{"formula": "PdPtCo2O4", "sg": "C2/m, no. 12", "xc": "SevenNet-l3i5 (machine-learned potential)", "remark": "without LO-TO splitting", "highest Γ-point phonon frequency [1/cm]": 797}
{"formula": "ZrSnS4", "case": "isolated sheet, +3% in-plane uniaxial strain perpendicular to the shortest lattice vector", "xc": "PBEsol", "remark": "without LO-TO splitting", "highest Γ-point phonon frequency [1/cm]": 340}
{"formula": "zinc-blende InAs", "sg": "F-43m", "xc": "PBEsol+D3(BJ)-ATM", "remark": "without LO-TO splitting", "highest Γ-point phonon frequency [1/cm]": 216, "experiment": "highest zone-centre phonon = 218.7 cm⁻¹ (zinc blende, 300 K, micro-Raman backscattering)"}
{"formula": "Ti", "sg": "P6/mmm", "xc": "PBE", "remark": "without LO-TO splitting", "highest Γ-point phonon frequency [1/cm]": 212}
{"formula": "SnGe2Te3", "sg": "I4/mmm, no. 139", "xc": "SevenNet-0 (machine-learned potential)", "remark": "without LO-TO splitting", "highest Γ-point phonon frequency [1/cm]": 102}
{"formula": "IrCuAl2", "sg": "P4/mmm", "case": "-2% biaxial strain in the (100) plane", "xc": "PET-OMat-S (machine-learned potential)", "remark": "without LO-TO splitting", "highest Γ-point phonon frequency [1/cm]": 369}
{"formula": "Si2GeSn", "sg": "Pmm2", "case": "+1.5% shear strain between [100] and [001]", "xc": "GFN1-xTB (tight binding)", "remark": "without LO-TO splitting", "highest Γ-point phonon frequency [1/cm]": 458}
{"formula": "ReO3-type WO3", "case": "+1.6% equibiaxial strain in (110)", "xc": "LDA", "remark": "without LO-TO splitting", "highest Γ-point phonon frequency [1/cm]": 580}
{"formula": "MgPb2S2Se", "sg": "Imm2, no. 44", "xc": "PET-OMat-S (machine-learned potential)", "remark": "without LO-TO splitting", "highest Γ-point phonon frequency [1/cm]": 234}
{"formula": "vacancy-ordered double perovskite Rb2TeCl6", "xc": "PBE", "remark": "without LO-TO splitting", "highest Γ-point phonon frequency [1/cm]": 277, "experiment": "highest zone-centre phonon = 300 cm⁻¹ (powder, Raman)"}
{"formula": "Zn2SiGeP4", "sg": "Pc, no. 7", "xc": "MACE-MPA-0 (machine-learned potential)", "remark": "without LO-TO splitting", "highest Γ-point phonon frequency [1/cm]": 422}
{"formula": "B2 CoAl", "sg": "Pm-3m, no. 221", "xc": "PBE", "remark": "without LO-TO splitting", "highest Γ-point phonon frequency [1/cm]": 328}
{"formula": "ordered AlSb0.5As0.5", "sg": "P-4m2, no. 115", "xc": "r²SCAN", "remark": "without LO-TO splitting", "highest Γ-point phonon frequency [1/cm]": 366}
{"formula": "K2NaGaAs2", "sg": "Ibam, no. 72", "xc": "PBEsol", "remark": "without LO-TO splitting", "highest Γ-point phonon frequency [1/cm]": 225}
{"formula": "low quartz (SiO2)", "xc": "PBE", "remark": "without LO-TO splitting", "highest Γ-point phonon frequency [1/cm]": 1138, "experiment": "highest zone-centre phonon = 1157 cm⁻¹ (1.5 K, infrared reflectivity fit)"}
{"formula": "PdNiSi2", "sg": "P21/m, no. 11", "xc": "PET-OMat-S (machine-learned potential)", "remark": "without LO-TO splitting", "highest Γ-point phonon frequency [1/cm]": 401}
{"formula": "hexagonal-diamond Ge", "sg": "P63/mmc", "case": "at 3 GPa", "xc": "AM05", "remark": "without LO-TO splitting", "highest Γ-point phonon frequency [1/cm]": 303, "experiment": "Ge (4-layer polytype, P63/mmc) at ambient pressure: highest zone-centre phonon = 299 cm⁻¹ (powder, Raman)"}
{"formula": "K3CuCr2O8", "sg": "P-3m1, no. 164", "xc": "PBE", "remark": "without LO-TO splitting", "highest Γ-point phonon frequency [1/cm]": 948}
{"formula": "PtNiAl3", "sg": "P3m1, no. 156", "xc": "PET-OMat-S (machine-learned potential)", "remark": "without LO-TO splitting", "highest Γ-point phonon frequency [1/cm]": 370}
{"formula": "In4Al2P3As3", "sg": "Pmm2, no. 25", "xc": "PBEsol", "remark": "without LO-TO splitting", "highest Γ-point phonon frequency [1/cm]": 392}
{"formula": "W3Mo4", "sg": "R3m, no. 160", "xc": "PET-OMat-S (machine-learned potential)", "remark": "without LO-TO splitting", "highest Γ-point phonon frequency [1/cm]": 215}
{"formula": "Y6InC2Pb", "sg": "P4/mmm", "xc": "PET-OMAD-S (machine-learned potential)", "remark": "without LO-TO splitting", "highest Γ-point phonon frequency [1/cm]": 494}
{"formula": "α-SnO", "sg": "P4/nmm, no. 129", "xc": "PBE+D3", "remark": "without LO-TO splitting", "highest Γ-point phonon frequency [1/cm]": 454}
{"formula": "ZrSiS", "sg": "P4/nmm, no. 129", "xc": "PBE", "remark": "without LO-TO splitting", "highest Γ-point phonon frequency [1/cm]": 343, "experiment": "highest zone-centre phonon = 347 cm⁻¹ (tetragonal PbFCl-type, single crystal, 300 K, Raman spectroscopy)"}
{"formula": "ZnSiN2", "sg": "R3m, no. 160", "xc": "SevenNet-l3i5 (machine-learned potential)", "remark": "without LO-TO splitting", "highest Γ-point phonon frequency [1/cm]": 1022}
{"formula": "TiN", "case": "ε = +2% along [001], all other strain components zero", "xc": "SevenNet-l3i5 (machine-learned potential)", "remark": "without LO-TO splitting", "highest Γ-point phonon frequency [1/cm]": 478}
{"formula": "zinc-blende GaSb", "sg": "F-43m", "case": "+3% uniaxial strain along [111], other dimensions held", "xc": "LDA", "remark": "without LO-TO splitting", "highest Γ-point phonon frequency [1/cm]": 220, "experiment": "GaSb (F-43m): highest zone-centre phonon = 226 cm⁻¹ (by Raman scattering, on a bulk sample)"}
{"formula": "HfNbC2", "sg": "P-6m2", "xc": "PBE", "remark": "without LO-TO splitting", "highest Γ-point phonon frequency [1/cm]": 656}
{"formula": "ScHf2TaO8", "sg": "I-4, no. 82", "xc": "MACE-MPA-0 (machine-learned potential)", "remark": "without LO-TO splitting", "highest Γ-point phonon frequency [1/cm]": 788}
{"formula": "rhombohedral GeTe", "case": "+3% equibiaxial strain in (0001)", "xc": "PBE", "remark": "without LO-TO splitting", "highest Γ-point phonon frequency [1/cm]": 119, "experiment": "unstrained GeTe (rhombohedral, R3m): highest zone-centre phonon = 140 cm⁻¹ (A1 mode, Raman)"}
{"formula": "ordered Si0.5Sn0.5", "sg": "Pmma, no. 51", "case": "+1.5% biaxial strain in (001), no Poisson relaxation", "xc": "PBE", "remark": "without LO-TO splitting", "highest Γ-point phonon frequency [1/cm]": 370}
{"formula": "ordered Ga0.5Al0.5P", "sg": "P-4m2, no. 115", "case": "+0.75% [100] uniaxial strain", "xc": "PBE", "remark": "without LO-TO splitting", "highest Γ-point phonon frequency [1/cm]": 423}